1. ordered InAs$_{0.5}$Sb$_{0.5}$ (I$\bar{4}$2d): rSCAN theoretical E$_{gap}$ 0.00 eV; vs lab value: InAs0.5Sb0.5 (alloy, zinc blende, F-43m): band gap 0.11 eV (film, 5 K, magneto-infrared transmission)
2. Ga$_{5}$InP$_{6}$ (P3m1): PBEsol electron effective mass 0.18 m_0